Calculated properties

crystal  symmetry  system  method  remark  energy of formation [eV per atom]  experiment
Bi2Te2Se  R-3m, no. 166  sheet, 1 layer  LDA  -  -0.2  -
TiNbN2  I41/amd  -  optB88-vdW  doubtful: it includes the strain energy of another functional's geometry  -1.6  -
galena (lead monosulfide)  -  -  r2SCAN  -  -0.7  formation enthalpy -100.4 kJ/mol (298 K)
CuSnO2  P4mm, no. 99  sheet, 1 layer  MACE-MPA-0 (machine-learned potential)  doubtful: it includes the strain energy of another functional's geometry  -1.0  -
InBP2  R3m, no. 160  -  r2SCAN  doubtful: it includes the strain energy of another functional's geometry  0.1  -
SrCu2Ga  R-3m, no. 166  -  PET-MAD-S 1.6 (machine-learned potential)  -  -0.3  -
ordered NaTa0.5Nb0.5O3  P4/m, no. 83  -  LDA  -  -3.0  -
Ti3Ag  Pm-3m  -  r2SCAN  -  0.1  -
ordered W0.5Mo0.5O3  Pmn21, no. 31  sheet, 1 layer  r2SCAN  doubtful: it includes the strain energy of another functional's geometry  -2.1  -
PtAl  P4/mmm, no. 123  -  PBEsol  -  -0.9  PtAl (P213): formation enthalpy -199.9 kJ/mol (quoted from the de Boer and Pretorius compilations)
HfSn2S6  C2/m, no. 12  sheet, 1 layer  PET-OMAD-S+D3(BJ) (machine-learned potential)  -  -0.8  -
plumbous oxide  Pmn21, no. 31  sheet, 1 layer  MACE-MPA-0+D3(BJ) (machine-learned potential)  -  -1.2  -
ordered BaZr0.5Ti0.5O3  P4/mmm, no. 123  -  revPBE  doubtful: it includes the strain energy of another functional's geometry  -3.0  -
ordered LiSe0.75S0.25  P3m1, no. 156  -  PET-OMat-S (machine-learned potential)  -  -0.9  -
Au3In  Pmmn  -  PBE+D3(BJ)  doubtful: it includes the strain energy of another functional's geometry  -0.1  -
TiMo2  P21/m  -  PBEsol  -  -0.1  -
ordered Rb0.5K1.5SeBr6  P-4m2, no. 115  -  PBE  -  -1.0  -
LaY3Al4O12  Im-3m  -  r²SCAN+D3(BJ)-ATM  -  -3.6  -
LaYNb2O8  P2  -  PBEsol  -  -3.3  -
Al3P2As  Imm2, no. 44  -  PET-OMat-S (machine-learned potential)  -  -0.6  -
Ga3Se2S  Cm, no. 8  sheet, 1 layer  PBE  doubtful: it includes the strain energy of another functional's geometry  -0.6  -
Bi4Te2Se  R-3m, no. 166  -  SevenNet-0 (machine-learned potential)  -  -0.2  -
silicon(IV) oxide  Pna21, no. 33  -  PBE  -  -2.8  SiO2 (low quartz (α-quartz), P3121): formation enthalpy -910.9 kJ/mol (298 K)
Pb2SSe  R-3m  -  SevenNet-0 (machine-learned potential)  -  -0.6  -
Ga2AlP3  P3m1, no. 156  -  PBE  -  -0.5  -
rhombohedral perovskite lanthanum aluminium oxide  -  -  PBE+D3  doubtful: it includes the strain energy of another functional's geometry  -3.3  formation enthalpy -1801.6 kJ/mol (perovskite, 298 K)
InBiGaAlSb4  I-4, no. 82  -  optB86b-vdW  -  0.1  -
CoCu2  Fm-3m, no. 225  -  MACE-MPA-0 (machine-learned potential)  -  0.7  -
PtS2  P-3m1  -  PBE+D3(BJ)  -  -0.5  formation enthalpy -26 kcal/mol (298 K)
wurtzite ZnSe  P63mc  -  PBEsol+D3(BJ)  doubtful: it includes the strain energy of another functional's geometry  -0.6  ZnSe (F-43m): formation enthalpy -163 kJ/mol (298 K)
ordered Ga0.75Al0.25P0.25As0.75  R3m, no. 160  -  LDA  doubtful: it includes the strain energy of another functional's geometry  -0.4  -
Ti2TaNbRu8Al4  I4/mmm  -  SCAN  doubtful: it includes the strain energy of another functional's geometry  -0.9  -